Simulation summary

- Sr2Ga3Al5 (space group C222): r²SCAN lattice constant a 6.237 Å, lattice constant b 6.272 Å, lattice constant c 11.01 Å
- Ba2AuP (space group Fm-3m), (110) surface, 11.0 Å film: LDA ionization energy 3.29 eV
- CoPd₃Se₆ (space group R3̄), Fe_Pd (8-fold site), substitution level 1/12: r²SCAN density of states within about 0.4 eV of the Fermi level 0.489 states/eV per atom, spin polarisation near the Fermi level -6.37 %, net spin moment of the cell 3.221 μB, largest spin moment on one atom 3.130 μB
- rock-salt ScSe (space group Fm-3m), Re substituting for Sc, 12.5% Re: r²SCAN mean distance from the doped site to its 6 nearest neighbours 2.607 Å, change in volume per atom 3.364 %
- WMoCuAl₅ (space group P4/mmm): r²SCAN lattice constant a 3.754 Å, lattice constant c 8.217 Å
- Ta₂Mo₂Si₂BC₅ (space group P3m1), two widely spaced dopants: MS1 (remark: doubtful: it includes the strain energy of another functional's geometry) interaction energy of the pair (negative for attraction) 0.394 eV
- Ag2FeSiS4 (space group Pc), Bi substituting for Si, 1 in 4: HSE06 (remark: doubtful: it includes the strain energy of another functional's geometry) substitution energy 3.00 eV
- ordered Si₀.₅Ge₀.₄Sn₀.₁ (space group Cm), Ga_Sn, substitution level 1/5: HSE06 theoretical gap between filled and empty levels 0.000 eV
- BaAl2Ge2 (space group I4/mmm), (100) surface, 4.3 Å film: vdW-DF2 work function 4.02 eV
- Si₂C (disilicon carbide) (space group I4̄m2), (100) slab, slab thickness = 8.1 Å: HSE06 theoretical band gap 0.00 eV
- Hf₃Zr₂Ti₂N₇ (space group C2/m), Fe_Ti, 16.7% Fe doping: GGA-PBEsol density of states within about 0.4 eV of the Fermi level 0.365 states/eV per atom, spin polarisation near the Fermi level -7.62 %, net spin moment of the cell 3.29 μB, largest spin moment on one atom 2.888 μB
- ZnInGaSe₃Te (space group P1), Znᵢ⁰, 35-atom supercell, elemental reference states: HSE06 (remark: doubtful: it includes the strain energy of another functional's geometry) defect formation energy 2.09 eV
- DyRh₂Si₂ (space group I4/mmm): HSE06 net moment 1.03 μB/atom
- PdPb₂ (space group I4/mcm), (100) slab, slab thickness = 13.8 Å: HSE06 density of states within about 0.2 eV of the Fermi level 0.449 states/eV per atom
- MgTe (space group R3m), As substituting for Te (site 1 of 3), 1 in 21: r²SCANh theoretical widest gap near the Fermi level 2.369 eV, theoretical gap between filled and empty levels 0.940 eV, net spin moment of the cell 1 μB, largest spin moment on one atom 0.309 μB; vs experiment: undoped MgTe (phase not stated): band gap = 3.6 eV
- ZnWO4 (space group P2/c): HSE06 theoretical widest gap near the Fermi level 4.385 eV, theoretical gap between filled and empty levels 4.385 eV
- SrMg2PtSi (space group I4mm), (100) surface, 8.8 Å film: HSE06 work function 3.39 eV
- TaWSi, film with its surfaces parallel to the (010) planes, t_film ≈ 9 Å, surface ∥ parent {100}_tet, Mo replacing the outermost Ta: GGA-PBEsol density of states within about 0.2 eV of the Fermi level 0.822 states/eV per atom
- ordered Mg₀.₈Zn₀.₂Y (space group P4/mmm): SevenNet-0 (machine-learned potential) energy of formation -0.16 eV/atom
- Cd₅ZnS₅Te (space group P3m1), Hg_Cd (site 3 of 5), substitution level 1/20: r²SCAN+D3(BJ) theoretical gap between filled and empty levels 0.127 eV
- TaPd₂ (space group Immm): r²SCAN+SOC density of states within about 0.2 eV of the Fermi level 0.559 states/eV per atom, mean Fermi velocity 5.247 10⁵ m/s
- TiTaMo₂ (space group P4mm): GGA-PBEsol elastic Debye temperature 357.7 K
- TaCo5 (space group Cmmm), (100) surface, 5.3 Å film: HSE06 net moment 1.34 μB/atom
- Sc3Ru2Ir (space group P4/mmm), (110) surface, 6.7 Å film: r²SCAN surface energy 2.14 J/m2
- HfO₂ (hafnium dioxide) (space group Pbcn): MACE-MPA-0 (machine-learned potential) volume 12.4 Å³/atom; vs experiment: HfO2 (P21/c): volume = 11.53 Å³/atom (diffraction)
- Zr₂Ti₂CN₃ (space group R3m), (112̄0) slab, slab thickness = 6.3 Å: PET-OMat-S (machine-learned potential) surface energy 2.55 J/m2
- ordered Hf₀.₅Ti₀.₅ZrSeO₅ (space group Cm): r²SCAN+D3(BJ) volume 12.9 Å³/atom
- La3Pt3Ni (space group Imm2): GGA-PBEsol lowest optical phonon at the zone centre (negative if imaginary) 38.07 cm⁻¹
- Ru₂Co₃Ni₂ (space group Cm), (010) slab, slab thickness = 8.9 Å: GGA-PBEsol (remark: doubtful) surface energy 3.06 J/m2
- ZrNbN2 (space group P63mc): GGA-PBEsol energy of formation -1.47 eV/atom
- PtZn₃ (space group Pmmn), (100) slab, slab thickness = 8.7 Å: optB86b-vdW work function 4.88 eV
- akimotoite (magnesium metasilicate), Ti_Si, substitution level 1/14: DD-r²SCANH theoretical widest gap near the Fermi level 7.634 eV, theoretical gap between filled and empty levels 7.634 eV; vs experiment: undoped MgSiO3 (enstatite, Pbca): band gap = 8.8 eV (300 K, normal-incidence specular reflectance)